1. RbNaTe [P6<sub>3</sub>/mmc]: r²SCAN calculated bandgap 2.36 eV
2. LaBr2 [P63/mmc]: GGA-PBE V/N 39.0 A^3/atom [experiment: volume = 33.71 Å³/atom (diffraction)]
3. dipotassium tetraiodozincate [P2<sub>1</sub>]: r²SCAN net magnetization 0.00 μB per atom
4. α-BaSn(PO<sub>4</sub>)<sub>2</sub>: GGA-PBE V/N 14.8 A^3/atom [experiment: volume = 14.13 Å³/atom (293 K, diffraction)]
5. caesium tetrafluoroaluminate [I4<sub>1</sub>/amd]: HSE06 net magnetization 0.00 μB per atom
6. La<sub>2</sub>NiVO<sub>6</sub> [P2<sub>1</sub>/c]: r²SCAN density ρ 6.77 g/cc, energy relative to competing phases 24 meV per atom, atomisation energy per atom 6.41 eV/atom
7. BiCrO3 [C2/c]: r²SCAN+U V/N 11.9 A^3/atom [experiment: volume = 11.79 Å³/atom (130 K, diffraction)]
8. LiIr3 [P63/mmc]: r²SCAN net magnetization 0.30 μB per atom
9. Li13N3S2 [Amm2]: HSE06 calculated lowest direct bandgap 3.10 eV
10. CsCr<sub>2</sub>OS<sub>2</sub> [Pmma]: r²SCAN E<sub>f</sub> -1.48 eV/atom
11. Na<sub>5</sub>Co<sub>2</sub>S<sub>5</sub> [I4mm]: r²SCAN density ρ 2.63 g/cc, energy relative to competing phases 46 meV per atom, atomisation energy per atom 3.43 eV/atom, N(E<sub>F</sub>) 0.19 per eV per atom
12. YNi<sub>4</sub>Sn [F-43m]: r²SCAN net magnetization 0.00 μB per atom
13. Li<sub>2</sub>ZnO<sub>2</sub> [P2<sub>1</sub>/m]: r²SCAN net magnetization 0.00 μB per atom
14. RbCu<sub>2</sub>TaO<sub>5</sub> [P4/mmm]: r²SCAN+rVV10 E<sub>f</sub> -1.75 eV/atom
15. NaHClF [Ima2]: r²SCAN density ρ 2.06 g/cc, energy relative to competing phases 57 meV per atom, atomisation energy per atom 3.22 eV/atom
16. RbCN [R3m]: GGA-PBEsol calculated lowest direct bandgap 5.53 eV